| compound | space group | case | theory | calculated bandgap energy [eV] | expt. |
|---|---|---|---|---|---|
| monoclinic MoTaS4 | No. 8 | - | revPBE | 0.00 | - |
| Ba2LaTaO6 | C2/m | (010) surface, 6.1 Å film | GGA-PBE | 2.57 | - |
| wurtzite zinc sulfide | No. 186 | (11-20) surface, 3.8 Å film | GGA-PBE | 3.41 | bulk ZnS (2H, P63mc): band gap = 3.91 eV (2 K, gap at Gamma) |
| monoclinic GeCO4 | No. 9 | - | HSE06@PBE | 5.21 | - |
| barium hydride chloride | - | film with its surfaces parallel to the (100) planes, about 9 Å thick, with Pb for the outermost Ba | GGA-PBEsol | 2.10 | - |
| 4H-tin disulfide | No. 186 | two-dimensional crystal, 3 layers | rSCAN | 1.62 | bulk SnS2 (4-layer polytype, P63mc): band gap = 2.22 eV (optical absorption) |
| tetragonal CdCaRb2Cl6 | No. 123 | - | HSE06@PBE | 5.36 | - |
| monoclinic AlGa5Sb6 | No. 6 | - | MS2 | 0.62 | - |